Simulation summary

| formula | space group | functional | cell volume per atom [Å3/atom] | experiment |
|---|---|---|---|---|
| Sn₃Nb₆C₄ | P3̄1m, no. 162 | r2SCAN+rVV10 | 15 | - |
| CsCl-type SrO | - | r2SCAN+rVV10 | 15 | SrO (Fm-3m): volume = 14.99 Å³/atom (diffraction) |
| TiGe₂O₆ | Pbcn, no. 60 | hybrid DFT (HSE06) | 9 | - |
| BiTa7V7TcO40 | Cm | r2SCANh | 16 | - |
| Zn₈Cu₁₆Si₇PoTe₃₂ | P4̄2m, no. 111 | HSEsol | 26 | - |
| Ca2MgSeS2 | P3m1 | DFT (r2SCAN) | 22 | - |
| TaAlCaSrO₆ | Pc, no. 7 | DFT (r2SCAN) | 11 | - |
| WHf₃C₄ | Pm3̄m, no. 221 | DFT (r2SCAN) | 12 | - |
| ReNb₁₁Sr₈Tl₄O₄₀ | P4, no. 75 | DFT (r2SCAN) | 15 | - |
| TlSr7Ag8SiO4(AsO4)7 | Cm | r2SCANh | 14 | - |
| Mo₆Mg₃Rb₂O₁₆ | P3̄m1, no. 164 | DFT (r2SCAN) | 13 | - |
| Au₃CuY₃CaSi₄ | P6₃/mmc, no. 194 | DFT (PBEsol) | 20 | - |
| PtSi₂₃O₄₈ | Cmmm, no. 65 | r2SCAN0 | 8 | - |
| Ti₄PtO₁₀ | I4₁/a, no. 88 | DFT (r2SCAN) | 12 | - |
| Nd₂SeS₂ | Pnma, no. 62 | r2SCAN+rVV10 | 24 | - |
| B1 InN | - | r2SCAN+rVV10 | 12 | InN (P63mc): volume = 15.39 Å³/atom (diffraction) |